With HISS, we obtain for a (100)-oriented ZnCdSSe surface in Pmn2$_{1}$, No. 31 (4.0-Å-thick slab) a theoretical energy band gap of 3.90 eV. Measurements on Cd0.5Zn0.5S0.5Se0.5 (wurtzite, P63mc) find a band gap of 2.43 eV (film, 300 K, optical transmission).